Computed values

With SCAN, we obtain for 2H-tungsten ditelluride (space group P63/mmc) a theoretical band gap E_g of 0.85 eV. Measurements on WTe2 (1T') find a band gap of 0.06 eV (monolayer, film, epitaxial, approximate, spin-orbit gap, STS and ARPES).

With HSE06@PBE, we obtain for the (010) face of ordered Hf0.5Zr0.5O2 (space group Pc) (15.2 Å thick) a theoretical band gap E_g of 5.18 eV.

Calculations on an ultrathin sheet of PdPtTeSeS2 with GGA-PBEsol yield a theoretical band gap E_g of 1.17 eV.

Calculations on an ultrathin sheet of NbWS4 (space group Cm) (number of layers: 3) with PBE+D3(BJ) yield a theoretical band gap E_g of 0.00 eV.

Calculations on the (10-10) surface of ZnTe (space group P63mc) (7.4 Å film) with DFT-LDA yield a theoretical band gap E_g of 1.53 eV. Experimentally, bulk ZnTe (F-43m) has a band gap of 2.26 eV.

Calculations on the (100) face of IrCu5 (space group C2/m) (12.5 Å thick) with r²SCAN yield a theoretical band gap E_g of 0.00 eV.

With HSE06@PBE, we obtain for an ultrathin sheet of SnGePI (space group Pmn21) (1L nanosheet) a theoretical band gap E_g of 1.52 eV.

Calculations on Al2PSb (space group R3m) with PBE0@PBE yield a theoretical band gap E_g of 1.75 eV.

With HSE, we obtain for ScGaN2 (space group P3m1) a theoretical band gap E_g of 3.48 eV.

Calculations on the (100) face of tetragonal zirconia (3.6 Å thick) with GGA-PBE yield a theoretical band gap E_g of 3.62 eV. Experimentally, bulk ZrO2 (tetragonal, P42/nmc) has a band gap of 5.8 eV.

With HSE06@PBE, we obtain for the (110) face of stishovite (silica) (space group P42/mnm) (8.9 Å thick) a theoretical band gap E_g of 5.54 eV. As measured, bulk SiO2 (P42/mnm) has an optical gap of 8.75 eV (single crystal, 290 K, optical absorption threshold).

Calculations on an ultrathin sheet of AlOCl (aluminum oxychloride) (space group Pmmn) (1L nanosheet) with r²SCAN yield a theoretical band gap E_g of 6.96 eV.